| compound | symmetry | theory | remark | result | experimental value |
|---|---|---|---|---|---|
| PbTiO4 | P2/c | HSE06 hybrid DFT | - | theoretical E_g^dir 3.34 eV | - |
| monoclinic Ti₄F₁₅ | P2₁ | r2SCAN+U+rVV10 | - | theoretical E_g^dir 1.52 eV | - |
| cubic Sc₃As₅O₁₂ | I-43m | HSE06 hybrid DFT | - | theoretical E_g^dir 4.58 eV | - |
| tetragonal Na₅Y₄Si₄O₁₇ | I-4 | HSE06 hybrid DFT | - | theoretical E_g^dir 2.77 eV | - |
| hexagonal Sr₅O(PO₄)₃ | P6₃/m | HSE06 hybrid DFT | - | theoretical E_g^dir 3.36 eV | - |
| monoclinic Zn₂InAl₃Se₈ | C2 | HSE06 hybrid DFT | - | theoretical E_g^dir 2.77 eV; theoretical fundamental gap including spin–orbit effects 2.64 eV | - |
| monoclinic Li₆W₂Te₃Se₄ | C2 | HSE06 hybrid DFT | - | theoretical E_g^dir 1.29 eV | - |
| Pb2Ta2O7 | Ima2 | HSE06 hybrid DFT | - | theoretical E_g^dir 3.63 eV | - |
| rhombohedral Dy₂O₃ (dysprosia) | R-3m | HSE06 hybrid DFT | 4f levels left out | theoretical E_g^dir 4.91 eV | Dy2O3 (Ia-3): band gap = 4.9 eV (optical edge) |
| monoclinic Fe₉O₁₄ | P2₁/c | r2SCAN+U | - | theoretical E_g^dir 0.50 eV | - |
| Mg2ZnN2 | I4/mmm | r2SCAN meta-GGA | - | theoretical E_g^dir 2.59 eV | - |
| monoclinic BeV₂O₆ | C2 | r2SCAN+U | - | theoretical E_g^dir 2.98 eV | - |
| CrBO3 | R-3c | HSE06 hybrid DFT | - | theoretical E_g^dir 4.61 eV | - |
| monoclinic Cs₂Mg₅B₄N₈ | C2/c | HSE06 hybrid DFT | - | theoretical E_g^dir 3.91 eV | - |
| monoclinic HgCdSi₂As₄ | Pc | HSE06 hybrid DFT | - | theoretical E_g^dir 0.88 eV | - |
| cubic Sr₃Ga₂V₃O₁₂ | Ia-3d | HSE06 hybrid DFT | - | theoretical E_g^dir 2.74 eV; theoretical fundamental gap including spin–orbit effects 2.72 eV | - |